Hartree-Fock gives Cu2ScAlSe4 (space group I-42m, #121) (+0.5% biaxial strain in the (001) plane) an average volume per atom of 26 Å^3/atom.
r2SCAN meta-GGA predicts that ordered Si0.5Ge0.375Sn0.125 (space group Cm, #8) (-2% biaxial strain in the (001) plane) has an average volume per atom of 23 Å^3/atom.
WC gives Rh2Sn3Pb (space group Fmm2) (at 3 GPa) an average volume per atom of 20 Å^3/atom.
r2SCAN meta-GGA gives Ag2HgGeS2Te2 (space group C2) a harmonic mean of the directional hole effective masses of 0.642 m_e.
Stillinger-Weber (force field) predicts that Hg5SSeTe3 (space group R3m) (+2% uniaxial strain along [0001]) has a lowest zone-center optical phonon frequency (negative if imaginary) of 22.74 cm^-1.
HSE06 hybrid DFT predicts that CsVF3 (space group Pm-3m) has an electron effective mass m* of 0.79 m_e.
vdW-DF3-opt1 gives zinc-blende InSb (+4.5% biaxial strain in the (111) plane) a ΔE vs. the undeformed cell of 32.18 meV per atom and an average in-plane stress (tensile positive) of 3.126 GPa.
DFT (PBEsol) gives Cu2AuSn2 (space group P3m1, #156) (at 3 GPa) (remark: without LO-TO splitting) a highest phonon wavenumber at q = 0 (without LO–TO splitting) of 203 cm^-1.
r2SCAN meta-GGA predicts that ScGaAlN3 (space group P3m1) (+0.5% uniaxial strain along [1-100]) has a cell length a of 3.037 Å, a lattice parameter c of 7.342 Å, a ρ of 5.220 g cm⁻³, an average distance from each atom to its closest neighbor of 2.107 Å, a shortest center-to-vertex distance in the Sc coordination polyhedron of 2.192 Å and a longest Sc–neighbour distance in the first coordination sphere of 2.204 Å.
r2SCAN meta-GGA gives HfGeS2 (space group R-3m) (remark: without LO-TO splitting) a highest phonon wavenumber at q = 0 (without LO–TO splitting) of 356 cm^-1.
DFT-LDA gives Pb3SnS2Se2 (space group Cmmm, #65) (at 2 GPa) an average volume per atom of 25 Å^3/atom.
DFT (PBEsol) predicts that Ta2CrCo (space group Fm-3m, #225) (on the lattice of Ta2CrRu) (remark: without LO-TO splitting) has a highest phonon wavenumber at q = 0 (without LO–TO splitting) of 246 cm^-1.
DFT (PBEsol) predicts that NaScS2 (space group R3m) has a formation energy of -1.8 eV per atom.
DFT (PBEsol) gives Ge (space group P43212, #96) (-1.5% biaxial strain in the (001) plane) an average volume per atom of 20 Å^3/atom. Experiment gives unstrained Ge (P43212) a volume of 20.45 Å³/atom (diffraction).
DFT (PBEsol) predicts that Hf2CAl (space group R3m, #160) has a θ_D from elastic constants of 418.3 K.
SevenNet-l3i5 (machine-learned potential) predicts that AlB2-type ZrB2 (space group P6/mmm, #191) (-0.8% uniaxial strain along [1-100]) has a ΔE vs. the undeformed cell of 0.797 meV per atom and a uniaxial normal stress (compression negative) of -3.085 GPa.